DFT results

With BEEF-vdW, we obtain for Ag1 Cu3 Pd2 [Fddd, orthorhombic] a volume of 15 Å³ per atom.
Calculations on P2 Sc3 Sn1 [P6₃/mmc, hexagonal] with optB88-vdW yield a volume of 21 Å³ per atom.
With rVV10, we obtain for C6H14P4O4Te2 [P-1] (-2.4% biaxial strain in the (001) plane) a volume of 13 Å³ per atom.
With PET-MAD-S 1.6 (machine-learned potential), we obtain for Hf2IrPtCu2Al2 [Fmm2] a volume of 16 Å³ per atom.
With SevenNet-l3i5 (machine-learned potential), we obtain for Co2 Ni3 Pd2 [R3m, rhombohedral] a volume of 12 Å³ per atom.
Calculations on Ag3 Sc3 Te8 V1 [R3̄m, rhombohedral] (3 GPa) with DFT-PBEsol yield a volume of 25 Å³ per atom.
With MACE-MPA-0 (machine-learned potential), we obtain for Cu3 Ga1 S6 [Cmmm, orthorhombic] a volume of 18 Å³ per atom.
With rSCAN, we obtain for pyrite-type platinum diphosphide a volume of 16 Å³ per atom. Experiment gives it a volume of 15.40 Å³/atom (diffraction).
With DFT-PBEsol, we obtain for wurtzite cadmium oxide [P6₃mc, hexagonal] (wurtzite input cell) a volume of 16 Å³ per atom. Experimentally, CdO (Fm-3m) has a volume of 12.94 Å³/atom (diffraction).
Calculations on Ga3 Np1 [P4/mmm, tetragonal] with DFT-PBEsol (remark: not the ground state) yield a volume of 18 Å³ per atom.
With MACE-MPA-0 (machine-learned potential), we obtain for Mo1 Pt1 Rh2 [Pmm2, orthorhombic] (+0.75% [010] uniaxial strain) a volume of 15 Å³ per atom.
Calculations on Co1 Ir3 [Pm3̄m, cubic] (biaxially strained by -2.4% in the (001) plane) with SCAN+rVV10 yield a volume of 12 Å³ per atom.
With PET-OMat-S (machine-learned potential), we obtain for Ga1 Ni3 [I4/mmm, tetragonal] a volume of 11 Å³ per atom.
Calculations on Cd2 K2 S1 Se1 Te1 [Cm, monoclinic] with MACE-MPA-0 (machine-learned potential) yield a volume of 33 Å³ per atom.
With PET-MAD-S 1.6 (machine-learned potential), we obtain for Br6 Ga1 W1 [F4̄3m, cubic] a volume of 33 Å³ per atom.
With DFT-HSE06, we obtain for Nb3 Ru1 [Pm3̄n, cubic] (+1% [111] uniaxial strain) a volume of 17 Å³ per atom.
Calculations on Ba2SrI6 [P-62m] (-1.6% uniaxial strain along [11-20]) with PET-OMat-S (machine-learned potential) yield a volume of 42 Å³ per atom.
With WC, we obtain for Fe1 Pt1 Ti2 [P4/mmm, tetragonal] a volume of 14 Å³ per atom.
With MACE-MPA-0 (machine-learned potential), we obtain for O6 Pt1 Y2 Zn1 [C2/m, monoclinic] a volume of 12 Å³ per atom.
With r2SCAN+D3(BJ)-ATM, we obtain for MgPd6Ga [P4/mmm] a volume of 15 Å³ per atom.
Calculations on Bi9 Cd4 Sr9 [Pbam, orthorhombic] (biaxially strained by +2% in the (010) plane) with DFT-r2SCAN yield a volume of 36 Å³ per atom.
With DFT-PBEsol, we obtain for Pd3Ni7 [C2/m] a volume of 12 Å³ per atom.
Calculations on C1 Sr3 [Cmme, orthorhombic] with CHGNet 0.3.0 (machine-learned potential) yield a volume of 36 Å³ per atom.
With DFT-HSE06, we obtain for Na1 O5 P1 Sn1 [C2/c, monoclinic] a volume of 12 Å³ per atom.
Calculations on Al1 Ga2 N3 [Cmc2₁, orthorhombic] (-3% [001] uniaxial strain) with PET-OMAD-S (machine-learned potential) yield a volume of 11 Å³ per atom.
Calculations on Ba2Pd3Bi3 [Immm] with DFT-HSE06 yield a volume of 29 Å³ per atom.
With SevenNet-0 (machine-learned potential), we obtain for Ag2 Cl4 Zn1 [Fmm2, orthorhombic] (remark: doubtful: it relaxed to a cell whose proportions differ from the given one's by over 8%) a volume of 29 Å³ per atom.
With TM, we obtain for Nb1 Ru3 Ti1 W1 [P4mm, tetragonal] a volume of 15 Å³ per atom.
With DFT-PBEsol, we obtain for Ge1 Mn2 Si1 [P2₁, monoclinic] a volume of 12 Å³ per atom.
With DFT-HSE06, we obtain for O4 Si1 Sn1 [R3m, rhombohedral] (remark: doubtful: the cells may differ in a second way, such as a distortion that only some of them made, so their differences needn't come from the stated change) a volume of 19 Å³ per atom.
With SCAN, we obtain for At2 Cl2 Cs2 Sn1 [I4/mmm, tetragonal] a volume of 44 Å³ per atom.
With DFT-PBEsol, we obtain for Au4 Cr3 Pt1 [P2/m, monoclinic] (+1.2% [100] uniaxial strain) a volume of 16 Å³ per atom.